DFT results

- Cs2GeCl6 in Fm-3m, -2.25% biaxial strain in the (001) plane: GGA-PBEsol calculated band gap 2.04 eV
- PtNi3Si4 in Pmc21: PBE+rVV10L (remark: doubtful: it includes the strain energy of another functional's geometry) energy of formation -0.56 eV/atom
- Sc$_{3}$In$_{3}$GaN$_{7}$ in R3m, No. 160, biaxial ε$_{∥}$ = +1.5%, (0001) plane: GGA-PBEsol lattice constant a 3.248 Å, lattice constant c 54.22 Å, density 6.509 g/cm³, mean distance to the nearest neighbour 2.259 Å, shortest distance from Ga to its first shell of neighbours 2.201 Å, longest distance from Ga to its first shell of neighbours 2.204 Å
- Cd$_{3}$PBi in Pmm2, No. 25: GGA-PBEsol density of states within about 0.2 eV of the Fermi level 0.243 states/eV per atom
- Ba2TiSnO6 in P4/mmm: HSE06 hybrid DFT calculated band gap 3.91 eV
- Ni$_{4}$SeTe$_{3}$ in P-3m1, No. 164, ordered P-3m1 structure with 25% unlike-atom pairs: MACE-MPA-0 (machine-learned potential) volume 18.0 Å³/atom
- HfZr$_{2}$TiN$_{4}$ in Cmme, No. 67: GGA-PBEsol density 8.674 g/cm³, mean distance to the nearest neighbour 2.207 Å, lattice constant a 6.319 Å, lattice constant b 8.933 Å, lattice constant c 6.305 Å
- YH3 in Fm-3m, +2.4% biaxial strain in the (001) plane: GGA-PBE density of states within about 0.2 eV of the Fermi level 0.067 states/eV per atom
- hexagonal Ge$_{2}$Sb$_{2}$Te$_{5}$ in P-3m1, No. 164, +1% [11-20] uniaxial strain: HSE06@PBE calculated smallest direct gap 0.466 eV; vs experiment: unstrained Ge2Sb2Te5 (hexagonal, P-3m1): optical gap 0.5 eV
- Mo$_{3}$S$_{4}$Se$_{2}$, isolated sheet: GGA-PBE (remark: doubtful) electron affinity 3.72 eV
- Al$_{4}$PAs$_{3}$ in Pmm2, No. 25: PET-MAD-S 1.6 (machine-learned potential) bulk modulus 70 GPa
- wurtzite BAs: GGA-PBEsol (remark: doubtful) density 5.229 g/cm³; vs experiment: BAs (zincblende, F-43m): density 5.22 g/cm³ (300 K)
- GaAl3As4 in Amm2, -1.5% uniaxial strain along [100]: GFN1-xTB (tight binding) volume 22.1 Å³/atom
- InS, isolated sheet, +0.8% in-plane biaxial strain: GGA-PBEsol mean distance to the nearest neighbour 2.521 Å, height between the outermost atoms 5.121 Å, shortest distance from S to its first shell of neighbours 2.521 Å, longest distance from S to its first shell of neighbours 2.521 Å
- SnSi$_{3}$CGe$_{3}$ in Pmm2, No. 25, biaxial ε$_{∥}$ = -2.4%, (001) plane: r2SCAN meta-GGA density of states within about 0.2 eV of the Fermi level 0.108 states/eV per atom, energy relative to the unstrained cell 12.40 meV/atom, mean in-plane stress, positive in tension -4.298 GPa
- WMn in Pm-3m, No. 221: PET-OMat-S (machine-learned potential) (remark: not the ground state) bulk modulus 238 GPa
- Pd3Ru2PtSi3 in Amm2, -1% biaxial strain in the (001) plane: GGA-PBEsol lattice constant a 3.650 Å, lattice constant b 10.61 Å, lattice constant c 6.432 Å, density 10.68 g/cm³, mean distance to the nearest neighbour 2.404 Å, shortest distance from Pt to its first shell of neighbours 2.360 Å
- WSeTe, isolated sheet: r2SCAN meta-GGA (remark: doubtful) ionization energy 5.51 eV
- Ni$_{2}$Al$_{5}$ in I4/mmm, No. 139, +1.2% [110] uniaxial strain: GGA-PBE (remark: doubtful) energy relative to the unstrained cell 0.755 meV/atom
- Tl$_{2}$Pb$_{2}$CuO$_{6}$ in I4/mmm, No. 139, keeping the Tl$_{2}$Ba$_{2}$CuO$_{6}$ lattice: GGA-PBE mean distance to the nearest neighbour 2.137 Å, mean distance from the Pb site to its 13 nearest neighbours 2.981 Å
- BaSrTiPbO6 in Pmm2, +2.4% biaxial strain in the (001) plane: r2SCAN meta-GGA (remark: doubtful) hole mass (harmonic mean over directions) 1.243 m_e
- AlB$_{5}$P$_{6}$ in Amm2, No. 38, at a pressure of 6 GPa: GFN1-xTB (tight binding) volume 14.7 Å³/atom
- NiSi in Pmmn, No. 59, -2.25% [100] uniaxial strain: DFT-LDA volume 11.0 Å³/atom; vs experiment: unstrained NiSi (Pnma): volume 12.10 Å³/atom (diffraction)
- SnGe$_{2}$SiO$_{8}$ in Pmmm, No. 47: GGA-PBEsol energy of formation -1.93 eV/atom
- InGa$_{3}$Se$_{2}$S$_{2}$ in P3m1, No. 156, +3% [1-100] uniaxial strain: PBE+D3(BJ) calculated smallest direct gap 0.693 eV
- spinel CdCr$_{2}$S$_{4}$ in Fd-3m, No. 227, biaxial ε$_{∥}$ = +2.25%, (001) plane: r2SCAN meta-GGA mean electron mass 0.30 m_e
- GeSi$_{2}$N$_{4}$ in Pm, No. 6, +2% [010] uniaxial strain: HSE06+D3(BJ) calculated smallest direct gap 5.411 eV
- cubic SrFeO$_{3}$, ferromagnetic (001) planes stacked antiferromagnetically: PW91 net moment 0.00 μB/atom; vs experiment: SrFeO3 (Pm-3m): saturation moment per atom 0.7 μB (in a saturating field, 4 K, pulsed-field magnetization along [111])
- LaAgOS in P3m1, No. 156, at a pressure of 1 GPa: HSE06 hybrid DFT calculated smallest direct gap 1.070 eV
- Al$_{2}$PAs in R3m, No. 160: GGA-PBEsol bulk modulus 79 GPa
- Al$_{3}$P$_{2}$As in P3m1, No. 156, -0.75% [0001] uniaxial strain: SevenNet-0 (machine-learned potential) lowest optical phonon at the zone centre (negative if imaginary) 83.62 cm⁻¹
- Na$_{9}$Ga$_{4}$ in Cmcm, No. 63: DFT-LDA density of states within about 0.4 eV of the Fermi level 0.406 states/eV per atom